La2O5Se2Zr2 (space group I4/mmm) | an independent-particle absorption spectrum (r2SCAN, shifted to HSE06's gap) | computed absorption onset offset E_onset − E_g: 0.48 eV | double refraction for 589 nm light: 0.032 | n(589 nm): 2.39
InScTe3 (space group C2/m) | DFT (r2SCAN) | ε_∞ (r2SCAN): 10.75
HILi2O (space group Pnma) | r2SCAN+rVV10 | average volume per atom: 18.7 Å³ per atom; vs expt.: volume 19.12 Å³/atom (diffraction)
Bi2As2S3 (space group R-3m) | optB86b-vdW | ρ_calc: 6.39 g/cm^3 | energy above the convex hull of competing phases: 53 meV per atom | DOS at E_F: 0.06 per eV per atom